Calculated properties

the reactant complex of the gas-phase ligand exchange MoO2I2 + Al(C2H5)3 → MoO2(C2H5)I + Al(C2H5)2I, singlet; ωB97X-D3(BJ); entropy at 298 K and 1 bar relative to the separated reactants: -181.3 J/(mol K); O-Al distance (additional bond between the two reactants): 2.04 Å; O-Al Mayer bond order (additional bond between the two reactants): 0.33; total Hirshfeld charge on the first reactant's atoms: 0.25 e
low-density non-crystalline InGaZnO4 (mass density 4.75 g/cm³), O atom (of a hydroxyl; neighbours In at 2.13 Å (which has 5 O), In at 2.14 Å (6 O); H at 0.965 Å; 0.96 Å from the defect) at interstitial H (charge +1; as a hydroxyl; nearest metals In at 2.6 Å, In at 2.7 Å, Zn at 3.0 Å, Zn at 3.6 Å and Zn at 3.8 Å), spectral broadening 1 eV, measured ZnO peak used as the energy calibration standard; LAK with a full core hole on r2SCAN geometries (remark: not checked against measurements; a learned potential made the glass); peak cross-section of the O K-edge absorption (1st of 2 peaks): 1.75 Mb; peak cross-section of the O K-edge absorption (2nd of 2 peaks): 0.73 Mb
upper-layer-shifted HfSSe/HfSe2 bilayer, 1/6 of the long diagonal from AbC CbA, with HfSSe on top ordered Se-Hf-S from the bottom, site labels read bottom to top with capitals for anions, layers strained to one common lattice, AbC AcB stacking at 1/3; r2SCAN+rVV10 (remark: not checked against measurements); energy relative to AbC AcB stacking: 41.65 meV per unit cell; interlayer spacing between the facing atomic planes: 3.499 Å; electrostatic potential step (vacuum above minus below): 85.2 mV
(CH3)3CNH2* → CH3C(CH2)(CH3)NH2* + H* on Rh(111) with 2.5 nm⁻² of preadsorbed N,N'-dimethylacetamidinate, 1.57 nm² cell, Me-amd: N,N'-dimethylacetamidinate; optB88-vdW//rev-vdW-DF2 (remark: the same calculation in rev-vdW-DF2 missed its lab check on clean surfaces' barriers; the clean surface's cell may differ in width); energy of the transition state less that on the clean surface, both relative to the gas: 0.35 eV
rearranged form of bare monoclinic HfO2(001), one impact of a neutral 25 eV Ar atom, incident along the normal, aimed at a point 0.1 Å from the highest Hf atom, on a line that passes 1.72 Å from O at the top and 0.10 Å from Hf 0.9 Å below the top, slab at 0 K, at the moment of the greatest force on the projectile; PBEsol on r2SCAN geometries (remark: not checked against measurements; one trajectory, not a mean); potential energy (relative to the slab at rest and the projectile far away): 19.57 eV
Co growth on Co(0001) by thermal ALD from the amidinate Co(Me-amd)2 and then HCOOH, doses: 10 Pa for 2 s then 100 Pa for 10 s, with 5 s purges, Me-amd: N,N'-dimethylacetamidinate; a mean-field microkinetic model on rev-vdW-DF2 (worse than guessing on published processes) (remark: this model missed its lab check; may miss an oxide, with no Hubbard U; the model has no sink for the precursor's carbon, so any that stays limits growth; no sign that the precursor is stable; saturation is unsure, as dense layers rebuild the surface; the precursor may go on decomposing, so the real window may end far lower; the film may be impure); highest temperature of the ALD window (scanned from 50 to 400 °C): 400 °C
I-doped β-Ga2O3 (C2/m, 5.56% of O sites substituted, 3.2×10²¹ cm⁻³), neutral dopant superlattice, 3 Ga nearest neighbors, 1 of them tetrahedrally coordinated, lattice fixed at the undoped r2SCAN value, without SOC; LAK on r2SCAN geometries (remark: not checked against measurements; the mass is rough, as the band is strongly mixed); band velocity relative to the undoped band's (corrected for the array's band folding, at the Fermi surface): 0.90
the gas-phase oxidative addition Rh(C2H4)2(acac) + HF → RhH(C2H4)2(acac)F, acac: acetylacetonate; r2SCAN-D4//ωB97X-D3(BJ) (remark: the same calculation in ωB97M-V missed its lab check on activation energies); activation enthalpy at 298 K (from separated reactants, singlet path): 116.1 kJ/mol
MoC (P-6m2), sodium diffusion by exchange with a vacancy, on the Mo sublattice, in a pair with one Mo vacancy; PBEsol on r2SCAN geometries (remark: the same calculation in r2SCAN missed its lab check); activation energy of diffusion at a fixed vacancy concentration: 2.40 eV
the reaction HI* → H* + I* on Ru(0001) precovered with 9.8 CO per nm², 1.02 nm² cell; RPBE//rev-vdW-DF2 (remark: the saddle is mainly another motion than the bond's breaking); reverse activation barrier from the separately adsorbed products: 1.62 eV
InAs, Br on the As site, charge +2; hybrid DFT (HSE06); distance from Br to In (the 4 nearest In): 2.98 Å; stretching force constant between Br and In (the 4 nearest In): 0.2 eV/Å²
ferroelectric Pca2_1 ZrO2(001) film sandwiched between Re(0001) electrodes under short-circuit conditions, single-domain film of 8 cation planes, atomically sharp contacts to hcp rhenium strained to match it, polarization with respect to the cubic fluorite phase; LDA on r2SCAN+rVV10 geometries (remark: the same calculation in r2SCAN+rVV10 missed its lab check; the electrode is strained by up to 6.0%; includes any change in the interface's bonding); change in the electron barrier on polarization switching (pointing away from the electrode minus toward it): -0.81 eV
Si(001)–SiO2 interface, O atom (bonded to 2 Si at 1.61 to 1.63 Å with an angle of 147°; 3.1 Å from the defect's centre; 1.0 Å into the Si from the interface) at a Si dangling bond (backed by three Si, a model of the Pb1 centre) with B in place of the Si (charge 0; 1.1 Å into the Si from the interface) in a stack; HSE06 ΔSCF (remark: atoms' shifts narrowly missed their lab check; one small model of the interface; includes this model's interface dipole); core-level O 1s binding-energy shift (relative to the mean line inside the amorphous SiO2 without the defect): -1.63 eV
Ge (Fd-3m), ordered alloy with silicon at a site fraction x = 1/32 on the germanium sublattice, charge-neutral Ge31Si cell with I-43m symmetry; RPBE; mean lattice constant a (of the host's cell): 5.804 Å
FeCl2 surface with (10-14) orientation, reaction Fe* + 2 Cl* + 2 CO(g) → Fe vacancy + FeCl2(CO)2(g) at a top Fe atom (originally bonded to 5 Cl), 1.50 nm² surface cell; rev-vdW-DF2//r2SCAN+rVV10 (remark: not checked against measurements; includes a rearrangement of the surface; its electronic state is in doubt; the vacancy's form may be peculiar to r2SCAN+rVV10); overall reaction energy per atom removed: -0.35 eV
substitutional F on the O site in amorphous In-Ga-O (In:Ga = 1:5), O site originally coordinated by three Ga at 1.91, 2.06 and 2.07 Å and one In at 2.33 Å; HISS (remark: a learned potential made the glass; not checked against measurements; one site in one model); Fermi level, counted upwards from the conduction band minimum, at which the ion takes two electrons and parts into a neutral O vacancy and a distant ion (charge +1): 0.25 eV
6L MoSe2 (AbA/BcB/CaC/AbA/BcB/CaC), site letters run upward through the stack, cations lowercase and anions uppercase; rev-vdW-DF2 (remark: not checked against measurements; sensitive to the choice of valence shells); interlayer binding energy (per interface): 22.61 meV/Å²
quartz (SiO2) (P3221), Hg_Si defect, charge +1, spin 3/2, about C1 symmetry, nucleus: O with 1 Si at 1.69 Å and 1 Hg at 1.98 Å, 2.99 Å from the atom with the most spin; r2SCAN on HSE06 geometries (remark: a lower, rearranged state exists; the ground state is unsure); quadrupole coupling eQVzz/h of ¹⁷O: -6.41 MHz; net spin on the atom (in its Voronoi cell): 0.560 electrons
TiO2 (P42/mnm), rutile-type structure; RPBE; lattice constant a: 4.687 Å; lattice constant c: 2.979 Å [measured: a = 4.594, c = 2.959 Å (rutile)]
aqueous oxidation of the Si-Si bond of SiH2-SiH2 in the ring SiH2(SiH2)4 (a cluster model of amorphous silicon) by peracetic acid, microsolvated by 3 additional H2O, c(etchant) = 1 mol/L, oxidation in multiple steps; ωB97M-V/C-PCM//B3LYP-D4 (remark: this method missed its lab check; in ωB97M-V/SMD it lies below a neighboring minimum, so is no barrier from that side); Gibbs energy of the first transition state relative to the separated reactants (Si-O forms and 3 H transfers, 25 °C): 103.4 kJ/mol
pristine Cu(110), Cl atom (in ClMoO2; bonded to Mo, and to Cu of the surface) of the adsorbed product of the step MoO2Cl2 → MoO2Cl* + Cl*, surface coverage 0.93 nm⁻²; r2SCAN on r2SCAN+rVV10 geometries (remark: not fully relaxed in its magnetic state; the product may have lower forms); Bader charge of Cl (ground state): -0.54 e; Bader charge of Cl (with the core hole, counting its charge): -0.02 e; adsorbate's gain of Bader electrons with the core hole (which overstates the charge transfer): 0.69
bare (111) surface of cubic bixbyite In2O3, Cl atom (bonded to 2 In of the surface) of reacted TiCl4 (split into Cl3Ti (on In and O) and Cl (on In)), surface coverage 0.56 nm⁻²; HSE06 ΔSCF on r2SCAN+rVV10 geometries (remark: its lab check passed, but had no case like this; other products may be lower); core-level Cl 2p3/2 binding energy (from the vacuum level of the adsorbate-free surface, calibrated to one measured line): 203.51 eV
pristine Al(111), ordered monolayer of the phosphonic acid C12H24F3O3P (R-PO(OH)2 → RPO3H* + ½ H2, R = 12,12,12-trifluorododecyl), surface density 3.63 molecules per nm², 1 in each cell; BEEF-vdW on rev-vdW-DF2 geometries (remark: not checked against measurements; a thicker slab binds a little more weakly); reaction energy per molecule (from the uncoated surface and the gas, negative if favourable): -3.05 eV
the reaction SiH2I2* → SiH2I* + I* on Ru/Si-terminated CsCl-type RuSi(110) precovered with 12.3 F per nm², 0.97 nm² cell; harmonic transition-state theory on RPBE//rev-vdW-DF2 (remark: the layer has a lower arrangement that the search missed; the surface itself rearranges; counts from the reactant's rearranged layer; the top may be too high, as its layer is in a higher form than the reactant's; may include a further rebuilding of the surface; only an estimate, as no saddle converged; further bonds break past the saddle); log10 of the reaction probability per collision from the gas (300 °C, if the layer doesn't block it): -29.3